PBEsol gives SnCuLi<sub>2</sub> (F-43m) a volume per atom of 15.0 Å3/atom. Measurements on SnCuLi2 (F-43m) find a volume of 15.49 Å³/atom (diffraction). CHGNet 0.3.0 (machine-learned potential) gives ordered Hg<sub>0.2</sub>Cd<sub>0.4</sub>Zn<sub>0.4</sub>S (R3m) ((0001) biaxial strain, ε = +1%) a strain energy per atom of 0.768 meV per atom and a mean in-plane stress σ<sub>∥</sub> (positive = tensile) of 0.474 GPa. PBEsol predicts that FeTaO<sub>4</sub> (iron orthotantalate) (C2/m) has a maximum spin magnetic moment on a single atom of 3.968 μ_B and an energy relative to the P21/c phase of -24.75 meV per atom. Measurements on FeTaO4 (P42/mnm) find an ordered moment of 2.96 μB (for Fe, 77 K). PBE+D3(BJ) gives ordered Sb<sub>2</sub>P<sub>1.5</sub>As<sub>1.5</sub>Al (P3m1) (P = 4 GPa) a (V − V<sub>0</sub>)/V<sub>0</sub> of -10.31 %. PBE gives BaS<sub>2</sub> (barium disulfide) (C2/c) ([100], [010] shear strain component = +6.75%) (remark: doubtful) a CBM effective mass of 0.47 m_0. rigid-ion Morse (force field) predicts that GeSi<sub>2</sub>O<sub>6</sub> (C2) has a volume per atom of 13.7 Å3/atom. PBE gives PbGeSiN<sub>4</sub> (Pm) (constrained to the SnGeSiN<sub>4</sub> lattice) a mean nearest-neighbour distance of 1.829 Å and a ⟨d⟩ from the Pb site to its 4 NNs of 2.124 Å. PBE gives ordered SrHf<sub>0.5</sub>Zr<sub>0.5</sub>O<sub>3</sub> (P4/mmm) (remark: doubtful: it includes the strain energy of another functional's geometry) an enthalpy of formation of -3.32 eV per atom. rev-vdW-DF2 gives GeTe (germanium(II) telluride) (P6<sub>3</sub>mc) a volume per atom of 35.8 Å3/atom. Experiment gives GeTe (Fm-3m) a volume of 26.81 Å³/atom (diffraction). PBE predicts that NiLa<sub>2</sub>S<sub>4</sub> (I4/mmm) (uniaxial [001] strain of -3%) has a volume per atom of 22.9 Å3/atom. SevenNet-l3i5 (machine-learned potential) predicts that SnGeSiCO<sub>8</sub> (Imm2) (remark: without LO-TO splitting) has an ω<sub>max</sub>(Γ) of 2534 1/cm. LDA gives AlIn<sub>2</sub>As<sub>3</sub> (I-4m2) (uniaxial [110] strain of -2%) (remark: doubtful: the gap is so narrow that the bands may be crossed or inverted) a calculated direct gap E<sub>g</sub>,dir of 0.032 eV. HSE03 gives 4H-zinc monosulfide (+1.6% biaxial (0001) strain at constant perpendicular cell length) a calculated direct gap E<sub>g</sub>,dir of 3.121 eV. Experimentally, unstrained ZnS (4H, P63mc) has a band gap of 3.85 eV. PBE predicts that PbHfO2S (P4/mmm) (at 12 GPa) has a volume per atom of 16.2 Å3/atom. MACE-MPA-0 (machine-learned potential) gives FeRe<sub>2</sub>CSn (P4/mmm) (remark: not the ground state) an enthalpy of formation of 0.29 eV per atom. PBE predicts that PbGe<sub>5</sub> (C2/m) (uniaxial ε_[100] = +3%, ε<sub>⊥</sub> = 0) has a mean nearest-neighbour distance of 2.561 Å, a shortest bond length from Ge to its first coordination sphere of 2.470 Å and a maximum distance from Ge to its first-shell neighbors of 2.742 Å.